Calculated properties

## triclinic La$_2$MgCrO$_6$ (P$\bar{1}$)
r2SCAN results
maximum atomic magnetic moment μ$_{max}$: 1.62 μ_B
saturation magnetisation μ_0M_s: 0.00 T
energy gain of the FM state over the most stable alternative spin configuration: -4 meV per magnetic atom

## hexagonal MnNiGe (P63/mmc)
r2SCAN results
maximum atomic magnetic moment μ$_{max}$: 3.76 μ_B
saturation magnetisation μ_0M_s: 0.00 T
spin polarization ratio at the Fermi energy (absolute value): 0.00 %
energy gain of the FM state over the most stable alternative spin configuration: -17 meV per magnetic atom

## LiNiO4Sb (No. 74)
HSE06 results
maximum atomic magnetic moment μ$_{max}$: 1.70 μ_B
saturation magnetisation μ_0M_s: 0.00 T
energy gain of the FM state over the most stable alternative spin configuration: -4 meV per magnetic atom

## orthorhombic GdCo$_2$Ga (Pmma)
r2SCAN results
remark: the magnetic order is undecided
maximum atomic magnetic moment μ$_{max}$: 7.18 μ_B
saturation magnetisation μ_0M_s: 0.76 T
spin polarization ratio at the Fermi energy (absolute value): 33 %
energy gain of the FM state over the most stable alternative spin configuration: -28 meV per magnetic atom

## tetragonal Ba$_2$NbO$_4$ (I4/mmm)
r²SCAN+rVV10 results
maximum atomic magnetic moment μ$_{max}$: 0.29 μ_B
saturation magnetisation μ_0M_s: 0.00 T
spin polarization ratio at the Fermi energy (absolute value): 0.00 %
energy gain of the FM state over the most stable alternative spin configuration: -11 meV per magnetic atom

## VCr2C2 (Cmcm)
r2SCAN results
maximum atomic magnetic moment μ$_{max}$: 1.84 μ_B
saturation magnetisation μ_0M_s: 0.00 T
spin polarization ratio at the Fermi energy (absolute value): 0.00 %
energy gain of the FM state over the most stable alternative spin configuration: -121 meV per magnetic atom

## hematite (iron sesquioxide)
r²SCAN+U results
maximum atomic magnetic moment μ$_{max}$: 3.89 μ_B
saturation magnetisation μ_0M_s: 0.00 T
energy gain of the FM state over the most stable alternative spin configuration: -253.8 meV per magnetic atom
lab value: ordered moment = 5 μB (α, corundum, for Fe, approximate, neutron diffraction), saturation magnetisation = 0.00314 T (α (hematite, corundum type), weak moment of canted antiferromagnet)

## tetragonal CoRu$_6$Al (P4/mmm)
r2SCAN results
maximum atomic magnetic moment μ$_{max}$: 1.80 μ_B
saturation magnetisation μ_0M_s: 0.00 T
spin polarization ratio at the Fermi energy (absolute value): 0.00 %
energy gain of the FM state over the most stable alternative spin configuration: -14 meV per magnetic atom

## Ca8La8Mn7Fe8RhO48 (P1)
r²SCAN+U results
maximum atomic magnetic moment μ$_{max}$: 3.92 μ_B
saturation magnetisation μ_0M_s: 0.79 T
energy gain of the FM state over the most stable alternative spin configuration: 2 meV per magnetic atom

## monoclinic Ni$_{15}$InSi$_8$O$_{32}$ (Cm)
r²SCAN+U results
remark: the magnetic order is undecided
maximum atomic magnetic moment μ$_{max}$: 1.71 μ_B
saturation magnetisation μ_0M_s: 0.00 T

## CaAgMg28Cr2O32 (Fmm2)
HSE06 results
remark: the magnetic order is undecided
maximum atomic magnetic moment μ$_{max}$: 2.98 μ_B
saturation magnetisation μ_0M_s: 0.13 T

## tetragonal Lu$_3$MgCo$_2$ (P4/mmm)
r2SCAN results
maximum atomic magnetic moment μ$_{max}$: 1.32 μ_B
saturation magnetisation μ_0M_s: 0.11 T
spin polarization ratio at the Fermi energy (absolute value): 46 %
energy gain of the FM state over the most stable alternative spin configuration: 12 meV per magnetic atom

## orthorhombic Be$_{31}$FeO$_{32}$ (Fmm2)
r²SCAN0 results
remark: the magnetic order is undecided
maximum atomic magnetic moment μ$_{max}$: 3.22 μ_B
saturation magnetisation μ_0M_s: 0.10 T

## tetragonal cerium disilicide (I4$_1$/amd)
r2SCAN results
remark: the magnetic order is undecided
maximum atomic magnetic moment μ$_{max}$: 0.81 μ_B
saturation magnetisation μ_0M_s: 0.17 T
spin polarization ratio at the Fermi energy (absolute value): 14 %
energy gain of the FM state over the most stable alternative spin configuration: 2 meV per magnetic atom

## tetragonal MnBe$_{15}$Sn$_{16}$P$_{32}$ (P$\bar{4}$)
r2SCAN results
remark: the magnetic order is undecided
maximum atomic magnetic moment μ$_{max}$: 3.92 μ_B
saturation magnetisation μ_0M_s: 0.05 T

## orthorhombic BiMoO$_4$ (Pnna)
r2SCAN results
remark: the magnetic order is undecided
maximum atomic magnetic moment μ$_{max}$: 0.48 μ_B
saturation magnetisation μ_0M_s: 0.13 T
energy gain of the FM state over the most stable alternative spin configuration: 3 meV per magnetic atom

## CuTi5Nb18O36 (P1)
r²SCAN+U results
remark: the magnetic order is undecided
maximum atomic magnetic moment μ$_{max}$: 0.20 μ_B
saturation magnetisation μ_0M_s: 0.02 T
spin polarization ratio at the Fermi energy (absolute value): 26 %
energy gain of the FM state over the most stable alternative spin configuration: 0.0 meV per magnetic atom

## tetragonal Fe$_4$Zn (I4/m)
r2SCAN results
maximum atomic magnetic moment μ$_{max}$: 2.82 μ_B
saturation magnetisation μ_0M_s: 2.04 T
spin polarization ratio at the Fermi energy (absolute value): 48 %
energy gain of the FM state over the most stable alternative spin configuration: 87 meV per magnetic atom

## monoclinic InTi$_7$Si$_8$O$_{28}$ (C2)
r²SCAN+U results
remark: the magnetic order is undecided
maximum atomic magnetic moment μ$_{max}$: 0.74 μ_B
saturation magnetisation μ_0M_s: 0.02 T

## monoclinic Mn$_9$FeCo$_8$Al$_{18}$ (C2/m)
r2SCAN results
remark: the magnetic order is undecided
maximum atomic magnetic moment μ$_{max}$: 2.92 μ_B
saturation magnetisation μ_0M_s: 0.57 T
spin polarization ratio at the Fermi energy (absolute value): 11 %
energy gain of the FM state over the most stable alternative spin configuration: 28 meV per magnetic atom

## monoclinic Sr$_3$TaO$_6$ (P2$_1$/c)
r²SCAN+rVV10 results
remark: the magnetic order is undecided
maximum atomic magnetic moment μ$_{max}$: 0.23 μ_B
saturation magnetisation μ_0M_s: 0.08 T
energy gain of the FM state over the most stable alternative spin configuration: 2 meV per magnetic atom

## triclinic CuNi$_7$S$_{16}$ (P$\bar{1}$)
HSEsol results
remark: the magnetic order is undecided
maximum atomic magnetic moment μ$_{max}$: 1.46 μ_B
saturation magnetisation μ_0M_s: 0.03 T

## Y5Si4 (Pnma)
r2SCAN results
remark: the magnetic order is undecided
maximum atomic magnetic moment μ$_{max}$: 0.26 μ_B
saturation magnetisation μ_0M_s: 0.13 T
spin polarization ratio at the Fermi energy (absolute value): 8 %
energy gain of the FM state over the most stable alternative spin configuration: 2 meV per magnetic atom

## cubic CdCo$_{16}$Ge$_7$O$_{32}$ (P$\bar{4}$3m)
r²SCAN+U results
remark: the magnetic order is undecided
maximum atomic magnetic moment μ$_{max}$: 2.66 μ_B
saturation magnetisation μ_0M_s: 0.55 T
spin polarization ratio at the Fermi energy (absolute value): 100 %
energy gain of the FM state over the most stable alternative spin configuration: -11 meV per magnetic atom

## triclinic Sr$_{12}$MgCo$_5$Si$_{12}$O$_{42}$ (P1)
r²SCAN+U results
remark: the magnetic order is undecided
maximum atomic magnetic moment μ$_{max}$: 2.51 μ_B
saturation magnetisation μ_0M_s: 0.03 T
energy gain of the FM state over the most stable alternative spin configuration: -3 meV per magnetic atom

## triclinic Co$_2$Ni$_{13}$ (P$\bar{1}$)
PBEsol results
maximum atomic magnetic moment μ$_{max}$: 1.75 μ_B
saturation magnetisation μ_0M_s: 0.86 T
spin polarization ratio at the Fermi energy (absolute value): 75 %
energy gain of the FM state over the most stable alternative spin configuration: 88 meV per magnetic atom

## popovite (Cu$_5$O$_2$(AsO$_4$)$_2$)
r²SCAN+U+rVV10 results
maximum atomic magnetic moment μ$_{max}$: 0.70 μ_B
saturation magnetisation μ_0M_s: 0.00 T
energy gain of the FM state over the most stable alternative spin configuration: -12 meV per magnetic atom

## orthorhombic Ca$_3$Cu$_2$O$_5$ (Immm)
r²SCAN+rVV10 results
maximum atomic magnetic moment μ$_{max}$: 0.48 μ_B
saturation magnetisation μ_0M_s: 0.00 T
energy gain of the FM state over the most stable alternative spin configuration: -85 meV per magnetic atom

## orthorhombic MnCo$_2$Ga$_4$ (Immm)
r2SCAN results
maximum atomic magnetic moment μ$_{max}$: 2.81 μ_B
saturation magnetisation μ_0M_s: 0.00 T
spin polarization ratio at the Fermi energy (absolute value): 0.00 %

## monoclinic LuMg$_4$Al$_3$Cr$_4$S$_{16}$ (P2/m)
r2SCAN results
maximum atomic magnetic moment μ$_{max}$: 2.78 μ_B
saturation magnetisation μ_0M_s: 0.00 T
energy gain of the FM state over the most stable alternative spin configuration: -7 meV per magnetic atom

## orthorhombic lanthanum orthoferrite (Pnma)
r²SCAN+U results
maximum atomic magnetic moment μ$_{max}$: 3.93 μ_B
saturation magnetisation μ_0M_s: 0.00 T
energy gain of the FM state over the most stable alternative spin configuration: -239 meV per magnetic atom
lab value: ordered moment = 3.77 μB (powder, for Fe, time-of-flight neutron diffraction), saturation magnetisation = 0.00829 T (orthoferrite (perovskite), 298 K, weak net moment of canted antiferromagnet)

## monoclinic Zn$_2$Ni$_3$SbO$_8$ (C2/m)
HSE06 results
maximum atomic magnetic moment μ$_{max}$: 1.69 μ_B
saturation magnetisation μ_0M_s: 0.00 T
energy gain of the FM state over the most stable alternative spin configuration: -3 meV per magnetic atom